Formula; Symmetry; System; Method; Remark; Result; lab value
ZrSe₂I₂; C2/m; -; r2SCAN+D3(BJ); -; E_f -1.19 eV per atom; -
Cd₃Zn₃S₂Se₄; P3m1; -; optB86b-vdW+U; -; electron effective mass m* 0.10 m₀; -
BeCdHg₂Te₄; P4̄2m; -; DFT (PBEsol); -; calculated Eg 0.43 eV; -
SiO₂; Pbca; -; PET-MAD-S 1.6 (machine-learned potential); -; cell volume per atom 8.0 A^3/atom; SiO2 (P3221): volume 12.54 Å³/atom (diffraction)
LaLiO2; P63/mmc; -; HISS; -; calculated Eg 5.21 eV; -
HfCu₄Zn; F4̄3m; -; WC; -; electronic density of states near the Fermi level (within about 0.4 eV) 0.280 states/eV per atom; -
keutschite (AgCu₂AsS₄); -; -; DFT (PBEsol); without LO-TO splitting; top zone-centre optical mode 335 1/cm; -
In2Al2N3P; Cm; +0.5% uniaxial strain along [001]; r2SCAN meta-GGA; -; lowest Γ-point phonon frequency excluding acoustic modes (imaginary reported as negative) 90.94 1/cm; -